Simulation summary

formula  space group  system  experiment  theory  remark  result
YNbO4  P2/c  -2.4% uniaxial strain along [100]  unstrained YNbO4 (monoclinic fergusonite, C2/c): band gap 4.55 eV (powder, UV-vis diffuse reflectance)  r2SCAN meta-GGA  -  calculated min. direct gap 4.194 eV
Sc2GeSb2Te7  P-3m1  -  -  rVV10  -  calculated min. direct gap 0.534 eV
zirconium(IV) molybdate  C2/m, #12  -  -  DD-r2SCANH  -  calculated min. direct gap 5.496 eV
Ge5Si3  R3m  -1.2% uniaxial strain along [11-20]  -  DFT (PBEsol)  -  calculated min. direct gap 0.589 eV
B3P2Sb  P3m1, #156  +1% biaxial strain in the (0001) plane, other dimensions held  -  HSE06 hybrid DFT  -  calculated min. direct gap 2.248 eV; E(ε) − E(0) 3.078 meV/atom; average in-plane normal stress (+ tensile, − compressive) 3.664 GPa
YInOSe2  P4/nmm, #129  -  -  HISS+SOC  -  calculated min. direct gap 2.102 eV
HgZn3S2Se2  P3m1  -  -  r2SCAN meta-GGA  -  calculated min. direct gap 1.182 eV
GaBAs2  P3m1, #156  -  -  HSE06 hybrid DFT  -  calculated min. direct gap 0.924 eV
Ge3Si4  R-3m, #166  -  -  optPBE-vdW  -  calculated min. direct gap 1.030 eV
CrVCoSi  F-43m, #216  -  -  HSE06 hybrid DFT  doubtful  calculated min. direct gap 1.426 eV
ordered CdS0.75Te0.25  P3m1, #156  -  -  B3PW91  -  calculated min. direct gap 1.063 eV
HfSi3O8  C2/m, #12  -  -  HSE06 hybrid DFT  -  calculated min. direct gap 5.277 eV